{"compound": "Pb₅S₄Se", "space_group": "C2/m, #12", "method": "r²SCAN", "average of the 6 shortest interatomic distances from the Pb site [Å]": 3.008}
{"compound": "6H-SiC", "space_group": "P63mc", "system": "+3% biaxial strain in the (11-20) plane", "method": "r²SCAN+D3(BJ)", "strain energy per atom [meV atom⁻¹]": 32.17, "avg. in-plane stress (+ = tension) [GPa]": 16.04}
{"compound": "Sn₄PbS₂Se₃", "space_group": "Imm2, #44", "method": "PET-OMat-S (machine-learned potential)", "ΔHf [eV per atom]": -0.45}
{"compound": "CuSiSbS", "space_group": "R3m, #160", "method": "GGA-PBEsol", "stiffness matrix element C33 [GPa]": 147.2, "stiffness matrix element C44 [GPa]": 26.54, "Voigt-Reuss-Hill Poisson ratio ν_VRH": 0.281, "vL (polycrystal) [km s⁻¹]": 4.968, "aggregate shear-wave velocity VS [km s⁻¹]": 2.740, "θD^el [K]": 328.0}
{"compound": "Y2ScInN4", "space_group": "Cmmm", "system": "+2.4% biaxial strain in the (001) plane, other dimensions held", "method": "LAK", "computed direct gap Eg,dir [eV]": 1.384}
{"compound": "Ti₂WAl", "space_group": "P4/mmm, #123", "method": "MS2", "DOS near EF (about ±0.2 eV) [states/eV per atom]": 0.584, "mean Fermi velocity ⟨vF⟩ [10⁵ m/s]": 4.035}
{"compound": "cubic diamond (C)", "method": "r²SCAN+rVV10", "remark": "without LO-TO splitting", "highest phonon wavenumber at q = 0 (without LO–TO splitting) [cm⁻¹]": 1325, "experimental value": "highest zone-centre phonon = 1332 cm⁻¹ (diamond, single crystal, T2g, Raman)"}
{"compound": "LaAgPt2Tl2", "space_group": "Cccm", "method": "HSE", "volume per atom [Å^3/atom]": 22.2}
{"compound": "ZrAl₂Ga", "space_group": "I4/mmm, #139", "method": "r²SCAN", "DOS near EF (about ±0.2 eV) [states/eV per atom]": 0.287, "mean Fermi velocity ⟨vF⟩ [10⁵ m/s]": 7.267, "VRH shear modulus G [GPa]": 86.47, "aggregate Young's modulus Y (VRH) [GPa]": 205.9, "stiffness matrix element C11 [GPa]": 198.6, "stiffness matrix element C12 [GPa]": 106.2}
{"compound": "hcp Pb", "space_group": "P63/mmc", "system": "started as hcp", "method": "GGA-PBEsol", "DOS near EF (about ±0.2 eV) [states/eV per atom]": 0.536, "mean Fermi velocity ⟨vF⟩ [10⁵ m/s]": 11.92, "VRH shear modulus G [GPa]": 13.49, "aggregate Young's modulus Y (VRH) [GPa]": 37.01, "Voigt-Reuss-Hill Poisson ratio ν_VRH": 0.372, "vL (polycrystal) [km s⁻¹]": 2.392, "experimental value": "Pb (Fm-3m): shear modulus = 5.4 GPa (approximate), Young's modulus = 16 GPa, Poisson's ratio = 0.446 (298 K), longitudinal speed of sound = 1960 m/s (bulk material)"}
{"compound": "LiCaRuGa3", "space_group": "R3m", "system": "-1.5% biaxial strain in the (0001) plane", "method": "r²SCAN", "cell length a [Å]": 5.362, "c [Å]": 12.40, "ρ [g/cm^3]": 5.764, "mean nearest-neighbor separation [Å]": 2.703, "minimum first-shell distance around Ca [Å]": 3.034, "longest Ca–X distance (X = first-shell neighbor) [Å]": 3.250}
{"compound": "Cs₂Li₂TiTe₄", "space_group": "C222, #21", "method": "GGA-PBEsol", "remark": "doubtful", "static k value": 9.5}
{"compound": "In₃GaN₄", "space_group": "P-43m, #215", "method": "PET-MAD-S 1.6+D3(BJ) (machine-learned potential)", "lattice thermal conductivity at 300 K, averaged over x, y and z [W/m-K]": 72.23, "direction-averaged lattice contribution to the thermal conductivity at 300 K with every element isotopically pure [W/m-K]": 73.56}
{"compound": "MgZnS₂", "space_group": "Cm, #8", "method": "HSEsol", "computed electronic band gap [eV]": 3.80}
{"compound": "SnNb2O6", "space_group": "C2/c", "system": "-1.5% biaxial strain in the (001) plane", "method": "r²SCAN", "remark": "without LO-TO splitting", "highest phonon wavenumber at q = 0 (without LO–TO splitting) [cm⁻¹]": 903}
{"compound": "AlLa₃Y₂", "space_group": "P4/mmm, #123", "method": "GGA-PBEsol", "min. optical phonon freq. at Γ (imag. as negative) [cm⁻¹]": 48.64}
{"compound": "1T-SnSe₂", "system": "-1% axial strain in the [0001] direction", "method": "r²SCAN+D3(BJ)", "volume per atom [Å^3/atom]": 26.1, "experimental value": "unstrained SnSe2 (P-3m1): volume = 25.64 Å³/atom (diffraction)"}
{"compound": "Al₂SiTe", "space_group": "I-42d, #122", "method": "LDA", "remark": "doubtful", "electron effective mass m* [m₀]": 0.32}
{"compound": "In₂Al₂N₃As", "space_group": "Pm, #6", "method": "r²SCAN+SOC", "volume per atom [Å^3/atom]": 15.3}
{"compound": "Cr₂Ir", "space_group": "Cmcm, #63", "method": "r²SCAN+rVV10+SOC", "volume per atom [Å^3/atom]": 12.4}
{"compound": "InWN₃", "space_group": "P2₁/m, #11", "method": "MS0", "ΔHf [eV per atom]": 0.01}
{"compound": "Al₃PAs₂", "space_group": "I-4m2, #119", "method": "GFN1-xTB (tight binding)", "VRH shear modulus G [GPa]": 31.25, "aggregate Young's modulus Y (VRH) [GPa]": 81.33, "stiffness matrix element C11 [GPa]": 118.0, "stiffness matrix element C12 [GPa]": 32.13, "stiffness matrix element C13 [GPa]": 54.63, "stiffness matrix element C33 [GPa]": 95.27}
{"compound": "Mg₄STe₂Se", "space_group": "Pm, #6", "method": "LDA+SOC", "incompressibility [GPa]": 45}
{"compound": "Rb₂NaCaF₆", "space_group": "Fm-3m, #225", "system": "at 3 GPa", "method": "GGA-PBEsol", "min. optical phonon freq. at Γ (imag. as negative) [cm⁻¹]": -57.91}
{"compound": "ZrCoGe2Si2", "space_group": "R3m", "method": "HSE", "ΔHf [eV per atom]": -0.31}
{"compound": "Al₂BP₃", "space_group": "I-4m2, #119", "system": "under +6.75% shear between [001] and [110]", "method": "r²SCAN", "strain energy per atom [meV atom⁻¹]": 19.38, "stress in shear [GPa]": 5.294}
{"compound": "Ti₃InN", "space_group": "Pm-3m, #221", "system": "(001) in-plane biaxial strain of -2%", "method": "r²SCAN", "volume per atom [Å^3/atom]": 14.6}
{"compound": "Ti₂Bi", "space_group": "I4/mmm, #139", "system": "biaxially strained by +3% in the (100) plane, cell otherwise fixed", "method": "GGA-PBEsol", "min. optical phonon freq. at Γ (imag. as negative) [cm⁻¹]": 64.03}
{"compound": "ZrSn₂S₃Se₃", "space_group": "P3m1, #156", "method": "r²SCAN", "remark": "doubtful: it includes the strain energy of another functional's geometry", "ΔHf [eV per atom]": -0.84}
{"compound": "HgN₂", "space_group": "C2/m, #12", "method": "GGA-PBEsol", "remark": "doubtful", "volume per atom [Å^3/atom]": 24.1}
{"compound": "CsPbCO₃F", "space_group": "P-6m2, #187", "system": "biaxially strained by +1.5% in the (0001) plane, cell otherwise fixed", "method": "HSE06+BSE", "exciton binding energy (lowest direct state) [eV]": 0.669, "n at 589 nm including e–h interaction": 1.988}
{"compound": "GeSiC", "space_group": "Cm, #8", "method": "GAM", "DOS near EF (about ±0.2 eV) [states/eV per atom]": 0.089}